LaSb3Te6 (P21/m) by r²SCAN+rVV10 -> volume 34.4 Å³ per atom
cesium protactinium fluoride Cs2PaF7 (C2/c) by r2SCAN -> volume 18.4 Å³ per atom [expt.: volume = 18.07 Å³/atom (100 K, diffraction)]
Heusler Ni2MnSn (Fm-3m) by r2SCAN -> volume 13.6 Å³ per atom [expt.: volume = 13.91 Å³/atom (diffraction)]
cubic antiperovskite K3OBr by r2SCAN -> volume 28.0 Å³ per atom
ruthenium beryllium germanide Ru2BeGe (Fm-3m) by r²SCAN+rVV10 -> volume 12.1 Å³ per atom
ZrAsTe (Immm) by vdW-DF-cx -> volume 22.4 Å³ per atom
Cs3Au intermetallic (Cmcm) by optB86b-vdW -> volume 60.3 Å³ per atom
chromium palladium nitride Cr3PdN (P-4m2), non-spin-polarized by r2SCAN -> volume 11.0 Å³ per atom
Ca2NCl (R-3m) by r2SCAN -> volume 18.9 Å³ per atom
scandium indium telluride ScInTe3 (Cmc21) by r2SCAN -> volume 34.4 Å³ per atom
Hf2Ta2Al3 intermetallic (P6/mmm) by r2SCAN -> volume 17.7 Å³ per atom
lithium iron germanide LiFe6Ge4 (R-3m) by r2SCAN -> volume 13.1 Å³ per atom [expt.: volume = 13.13 Å³/atom (diffraction)]
cesium nickel cobalt selenide Cs2Ni2CoSe4 (P-1) by HSE06 -> volume 28.9 Å³ per atom
CeMgPt intermetallic (P-62m) by r²SCAN+rVV10 -> volume 22.4 Å³ per atom [expt.: volume = 22.70 Å³/atom (diffraction)]
Ag2SnSe2S (Cmc21) by r²SCAN+rVV10 -> volume 26.0 Å³ per atom
ZrNF (R-3m) by r2SCAN -> volume 13.6 Å³ per atom